{"formula": "TaNbN2", "sg": "C2/m", "case": "biaxially strained by -3% in the (001) plane", "xc": "PBE", "volume per atom [Å³/atom]": 10.3}
{"formula": "SnCSi2O8", "sg": "Imm2", "xc": "MACE-MPA-0 (machine-learned potential)", "volume per atom [Å³/atom]": 10.6}
{"formula": "ScBiO2Te", "sg": "I4mm", "xc": "PBEsol", "volume per atom [Å³/atom]": 17.8}
{"formula": "B1 gallium(III) phosphide", "xc": "PBE", "volume per atom [Å³/atom]": 17.2, "measured": "GaP (F-43m): volume = 20.24 Å³/atom (diffraction)"}
{"formula": "Ti2SeS", "sg": "Imm2", "case": "biaxially strained by +0.75% in the (100) plane", "xc": "PET-OMAD-S (machine-learned potential)", "volume per atom [Å³/atom]": 15.6}
{"formula": "aluminium tantalate", "sg": "R-3m", "xc": "PBE", "volume per atom [Å³/atom]": 9.7, "measured": "AlTaO4 (C2/m): volume = 11.73 Å³/atom (diffraction)"}
{"formula": "YScIn2Al2N6", "sg": "P3m1", "case": "+1% uniaxial strain along [0001]", "xc": "PBEsol", "volume per atom [Å³/atom]": 11.3}
{"formula": "YScInN3", "sg": "P3m1", "case": "biaxially strained by +3% in the (0001) plane", "xc": "PET-OMAD-S (machine-learned potential)", "volume per atom [Å³/atom]": 13.2}
{"formula": "Sb10Te3", "sg": "R-3m", "case": "+1.5% biaxial strain in the (0001) plane", "xc": "PET-OMat-S (machine-learned potential)", "volume per atom [Å³/atom]": 33.3, "measured": "unstrained Sb10Te3 (R-3m): volume = 30.84 Å³/atom (293 K, diffraction)"}
{"formula": "Hf2SnSiO8", "sg": "Cmm2", "case": "biaxially strained by +1.5% in the (010) plane", "xc": "PBE", "volume per atom [Å³/atom]": 11.7}
{"formula": "Al7P3As2Sb2", "sg": "R3m", "xc": "PBEsol", "volume per atom [Å³/atom]": 23.5}
{"formula": "CuAu-type InGaAs2", "xc": "revPBE+D3(BJ)", "volume per atom [Å³/atom]": 25.3}